DFT-r2SCAN run on CuVS₃ (C222₁) finished: K0 = 15 GPa
r²SCAN+rVV10 run on rock-salt ScS (Fm-3m) finished: K0 = 110 GPa
DFT-r2SCAN run on raspite (lead(II) tungstate) (P2₁/c) finished: K0 = 59 GPa [experiment: PbWO4 (I41/a): bulk modulus = 66 GPa (powder, equation of state fitted to measured pressure-volume data)]
DFT-r2SCAN run on Al8SnO14 (C2/m) finished: K0 = 134 GPa
DFT-r2SCAN run on Ni2BiSb (P-6m2) finished: K0 = 113 GPa
DFT-r2SCAN run on V2TeO7 (P212121) finished: K0 = 21 GPa
DFT-r2SCAN run on Ca₂HgGa (P2₁/m) finished: K0 = 39 GPa
DFT-r2SCAN run on Sc₃FeC₄ (Immm) finished: K0 = 171 GPa
r²SCAN+U run on K₂FeSi₃O₉ (P1̄) finished: K0 = 77 GPa
DFT-PBEsol run on MnAg₃In₂ (Pm) finished: K0 = 94 GPa
DFT-r2SCAN run on PbTh3O8 (I-43m) finished: K0 = 177 GPa
r²SCAN+U run on monoclinic wolframite-type copper(II) tungstate (P2/c) finished: K0 = 151 GPa [experiment: CuWO4 (triclinic cuproscheelite, P-1): bulk modulus = 139 GPa (high-pressure powder x-ray diffraction)]
DFT-PBEsol run on Sr8Pd (Fm-3m) finished: K0 = 14 GPa
r²SCAN+U+rVV10 run on CaNi₂O₅ (P1̄) finished: K0 = 137 GPa
DFT-r2SCAN run on TaMnSb (P4/nmm) finished: K0 = 98 GPa
DFT-r2SCAN run on fluorite-type manganese difluoride finished: K0 = 118 GPa [experiment: MnF2 (rutile, P42/mnm): bulk modulus = 85 GPa (298 K, pressure derivative fixed at 4.2, high-pressure X-ray diffraction)]